BLYP run on Mg2ZnO3 (space group P2/m) finished: calculated widest gap near the Fermi level = 2.506 eV, calculated gap between filled and empty levels = 2.506 eV
DFT-PBE run on Ni1 Pt1 Si2 (100) (space group Pmn2_1), d_slab = 3.5 Å finished: density of states within about 0.2 eV of the Fermi level = 0.702 states/eV per atom
DFT (r2SCAN) run on rutile molybdenum dioxide (001), d_slab = 5.4 Å finished: work function = 3.96 eV [experiment: MoO2 (P21/c): work function 5.9 eV (photoemission spectroscopy)]
SevenNet-0 (machine-learned potential) run on B1 Co1 Hf1 (space group P-62m) finished: formation energy = -0.70 eV/atom
MACE-MPA-0+D3(BJ) (machine-learned potential) run on Ga1 In1 S2 (space group R3m), neutral Ga-on-In antisite defect (Ga_In), 28-atom supercell, elemental reference states finished: formation energy = -0.40 eV
DFT-PBEsol run on Br1 Cl5 Pb3, two-dimensional crystal finished: ionization potential = 7.39 eV
DFT (r2SCAN) run on Ge1 O12 Si3 Zr2 (space group P2) finished: mean distance from Ge to its 4 nearest neighbours = 1.751 Å, mean distance from Zr to its 4 nearest neighbours = 1.987 Å
GFN1-xTB (tight binding) run on InN (indium(III) nitride) (space group F-43m) finished: volume = 17.4 Å³/atom [experiment: InN (P63mc): volume 15.39 Å³/atom (diffraction)]